DFT results

the sodium copper gold carbide Na₃Cu₂AuC₆ (C2/m) was studied in SOGGA11 (remark: doubtful), where its hole effective mass (harmonic mean over directions) equals 2.891 m_0.
Within HSE06, WRu3Cu2 (P4/mmm) (on the lattice of WPt3Cu2) is found to have a theoretical bandgap energy of 0.00 eV.
Within SevenNet-0 (machine-learned potential), ZrTi5 (Cmmm) (remark: doubtful: it relaxed to a cell whose proportions differ from the given one's by over 8%) is found to have an average volume per atom of 18.3 Å³ per atom.
Within PET-OMat-S (machine-learned potential), Pd₂CuGa intermetallic (P4/mmm) (remark: without LO-TO splitting) is found to have a highest Γ-point phonon frequency of 215 cm⁻¹.
RuCu₂ intermetallic (Cmcm) was studied in MACE-MPA-0 (machine-learned potential), where its modulus of rigidity (Hill average) equals 53.96 GPa, its Hill Young's modulus E_H equals 147.2 GPa, its Poisson's ratio (Hill) equals 0.364, its longitudinal wave velocity of the polycrystalline aggregate equals 5.037 km/s, its v_t (polycrystal) equals 2.327 km/s and its Debye characteristic temperature from elastic data equals 334.8 K.
WSTe (R3m) (-1% biaxial strain in the (0001) plane) was studied in r²SCAN+rVV10, where its elastic strain energy equals 3.120 meV/atom and its mean in-plane stress σ_∥ (positive = tensile) equals -2.284 GPa.
Within HISS, CsCl-type RhIn ((110) in-plane biaxial strain of +1.6%, no out-of-plane cell relaxation) is found to have a DOS near E_F (about ±0.2 eV) of 0.398 states/eV per atom, an average Fermi velocity of 5.381 10⁵ m/s, an elastic strain energy of 10.14 meV/atom and a mean in-plane stress σ_∥ (positive = tensile) of 5.888 GPa.
Pb2Fe2OS2F2 (I4/mmm) (-3% biaxial strain in the (001) plane) was studied in r2SCAN, where its net magnetic moment μ equals 0.89 μB/atom.
Hf₂TiGeC₄ (P3m1) was studied in PBEsol, where its average volume per atom equals 14.1 Å³ per atom.
Within PBEsol, Ca2BrCl7 (P1) is found to have a ⟨ε_∞⟩ of 4.081 and a long-wavelength refractive index n_∞ averaged over polarisation directions of 2.020.
Within SevenNet-l3i5 (machine-learned potential), the titanium tantalum niobium carbide TiTa₂NbC₄ (P4/mmm) is found to have an average volume per atom of 11.1 Å³ per atom.
Mg₂Y₂AgAu₃ intermetallic (I4mm) was studied in r2SCAN, where its density ρ equals 9.350 g/cm³, its average nearest-neighbor distance equals 2.926 angstrom, its a equals 4.868 angstrom, its unit cell dimension c equals 13.87 angstrom, its mean nearest-neighbour (NN) distance of gold for a coordination number of 14 equals 3.187 angstrom and its mean nearest-neighbour (NN) distance of silver for a coordination number of 14 equals 3.191 angstrom.
the lithium gallium telluride LiGaTe₂ (R3̄m) was studied in r2SCAN, where its bulk resistivity at room temperature equals 307.4 uOhm cm.
Within r2SCAN, CuCNSe (R3m) is found to have a theoretical E_g (direct) of 2.448 eV.
Within r²SCAN+rVV10, Ti₂ZrS₅Se (P3m1) (remark: without LO-TO splitting) is found to have a highest Γ-point phonon frequency of 376 cm⁻¹.
HOF (P2₁2₁2₁) was studied in HSE06+D3, where its theoretical E_g (direct) equals 6.446 eV.
the francium silver oxide FrAgO₂ (Cmcm) was studied in PBEsol+U, where its average volume per atom equals 24.7 Å³ per atom.
Within LDA, Hg₄SiGe₃ (R3m) is found to have a theoretical bandgap energy of 0.00 eV.
Within HSE06, YHfAl₆ intermetallic (P6̄m2) (remark: doubtful: it includes the strain energy of another functional's geometry) is found to have a formation energy of -0.40 eV atom⁻¹.
the tungsten molybdenum nitride WMoN (Imma) was studied in r²SCAN+SOC, where its formation energy equals -0.22 eV atom⁻¹.
Within TM, the yttrium titanium indium nitride Y₂TiInN (P4/mmm) (constrained to the Y₂HfInN lattice) is found to have a DOS near E_F (about ±0.2 eV) of 0.561 states/eV per atom, a spin polarization near E_F of 16.87 % and a highest spin magnetic moment among all atomic sites of 0.837 μ_B.
Within HSE06, NaBrF₂ (P6₃/mmc) (-1.5% axial strain along [0001] at fixed cross-section) is found to have a theoretical E_g (direct) of 3.235 eV.
the cadmium lead tin sulfide Cd₂Pb₂SnS₅ (R3m) was studied in r2SCAN, where its average volume per atom equals 23.6 Å³ per atom.
rock-salt InP (Fm-3m) was studied in HSE06, where its average volume per atom equals 20.6 Å³ per atom. In the lab, InP (F-43m) shows a volume of 25.27 Å³/atom (diffraction).
the strontium niobium oxide SrNbO₃ (R3̄c) was studied in TPSS, where its spectral reflectance at 589 nm equals 31.03 %, its n(589 nm) equals 0.354, its absorption index k at 589 nm equals 0.469, its n(193 nm) equals 1.565 and its absorption index k at 193 nm equals 1.018.
BeTe (F-43m) was studied in PET-OMat-S (machine-learned potential), where its formation energy equals -0.38 eV atom⁻¹.
IrRhZnAl (F-43m) (-2.4% biaxial strain in the (110) plane) was studied in OFR2, where its average volume per atom equals 12.9 Å³ per atom.
Within HSE06, PtAu₃ intermetallic (C2/m) is found to have a theoretical bandgap energy of 0.00 eV.
SrCa₂Te₂Se (C2/m) was studied in HSE06, where its mixing enthalpy with respect to P3̄m1 SrCa₂Te₃ and P3̄m1 SrCa₂Se₃ equals 20.05 meV/atom.
Hf₂VRh₉ intermetallic (P3̄m1) was studied in SevenNet-0 (machine-learned potential), where its formation energy equals -0.64 eV atom⁻¹.
the cesium rubidium bismuth fluoride CsRb₂BiF₆ (R3) ((0001) biaxial strain, ε = -1%) was studied in PET-MAD-S 1.6 (machine-learned potential), where its elastic strain energy equals 0.600 meV/atom and its mean in-plane stress σ_∥ (positive = tensile) equals -0.394 GPa.
Within r2SCAN, Ti₄MoIr₃ intermetallic (I4/mmm) is found to have a bulk resistivity at room temperature of 31.8 uOhm cm.